C2H8ClN5O (P-1): calculated and measured properties

Volume: calculated: r²SCAN+rVV10 9.19 Å³/atom; HSE06+D3 9.544 Å³/atom; PET-OMAD-S+D3(BJ) (machine-learned potential) 9.162 Å³/atom; rVV10 9.489 Å³/atom; r²SCAN+D4 9.419 Å³/atom; r²SCAN+D3(BJ) 9.363 Å³/atom; HSE06+D3(BJ) 9.68 Å³/atom | lab: 9.67 Å³/atom (120 K, diffraction)